DFT results

DFT-r2SCAN gives Zn₂SnSiP₄ [I4̄] a lattice parameter a of 5.511 Å, a length of lattice vector c of 10.90 Å, a density of 4.026 g cm⁻³ and a mean nearest-neighbour distance of 2.323 Å.
DFT-r2SCAN predicts that PdNi₅Te₆Se₂ [R3m] (biaxially strained by +1% in the (0001) plane) has a lattice parameter a of 7.503 Å, a length of lattice vector c of 18.42 Å, a density of 7.342 g cm⁻³, a mean nearest-neighbour distance of 2.473 Å, a shortest bond length from Ni to its first coordination sphere of 2.339 Å and a maximum first-shell bond length around nickel of 2.595 Å.
DFT-PBEsol predicts that ZnNi₅ [Cmmm] (uniaxial strain ε = +1.5% along [100]) has a lattice parameter a of 3.555 Å, a b lattice parameter of 10.43 Å, a length of lattice vector c of 3.477 Å, a density of 9.246 g cm⁻³, a mean nearest-neighbour distance of 2.440 Å and a shortest bond length from Ni to its first coordination sphere of 2.422 Å.
DFT-PBEsol gives BaVNiP₂ [I4̄m2] (biaxially strained by +1% in the (001) plane) a lattice parameter a of 3.900 Å, a length of lattice vector c of 12.39 Å, a density of 5.444 g cm⁻³, a mean nearest-neighbour distance of 2.507 Å, a shortest bond length from Ba to its first coordination sphere of 3.336 Å and a maximum first-shell bond length around barium of 3.900 Å.
DFT-r2SCAN gives Hf4BN3 [Pm-3m] a lattice parameter a of 4.581 Å, a density of 13.24 g cm⁻³ and a mean nearest-neighbour distance of 2.291 Å.
HSE06+D3 gives HRhS₂ [Pmn2₁] (biaxially strained by -0.8% in the (010) plane) a lattice parameter a of 3.495 Å, a b lattice parameter of 7.878 Å, a length of lattice vector c of 4.554 Å, a density of 4.450 g cm⁻³, a mean nearest-neighbour distance of 1.834 Å and a shortest bond length from Rh to its first coordination sphere of 2.326 Å.
DFT-r2SCAN gives U2Ti [P6/mmm] a lattice parameter a of 4.750 Å, a length of lattice vector c of 2.784 Å, a density of 16.00 g cm⁻³ and a mean nearest-neighbour distance of 2.756 Å. In experiments on it, a = 4.828, c = 2.847 Å (298 K) and the density is 15.22 g/cm³.
DFT-r2SCAN gives W₃MoCu₂Al₁₀ [P4/mmm] (biaxially strained by +1% in the (001) plane) a lattice parameter a of 5.366 Å, a length of lattice vector c of 8.162 Å, a density of 7.378 g cm⁻³, a mean nearest-neighbour distance of 2.683 Å, a shortest bond length from Cu to its first coordination sphere of 2.683 Å and a maximum first-shell bond length around copper of 2.720 Å.
DFT-r2SCAN gives TaTiW₄ [C2/m] a lattice parameter a of 10.17 Å, a b lattice parameter of 3.178 Å, a length of lattice vector c of 6.355 Å, a density of 16.40 g cm⁻³, a mean nearest-neighbour distance of 2.730 Å and a β (conventional cell) of 108.2 degrees.
DFT-r2SCAN gives TaRh₂Al [P4/mmm] (uniaxial strain ε = -1% along [110]) a lattice parameter a of 2.877 Å, a length of lattice vector c of 6.936 Å, a density of 11.97 g cm⁻³, a mean nearest-neighbour distance of 2.610 Å, a shortest bond length from Rh to its first coordination sphere of 2.555 Å and a maximum first-shell bond length around rhodium of 3.129 Å.
DFT-PBEsol gives Rb₃OsO₄ [I4/mmm] a lattice parameter a of 6.527 Å, a length of lattice vector c of 7.397 Å, a density of 5.381 g cm⁻³ and a mean nearest-neighbour distance of 2.248 Å.
r²SCAN+D3(BJ) predicts that NbSiSe [P4/nmm] (biaxially strained by -1.6% in the (001) plane) has a lattice parameter a of 3.363 Å, a length of lattice vector c of 9.471 Å, a density of 6.198 g cm⁻³, a mean nearest-neighbour distance of 2.561 Å, a shortest bond length from Se to its first coordination sphere of 2.688 Å and a maximum first-shell bond length around selenium of 2.688 Å.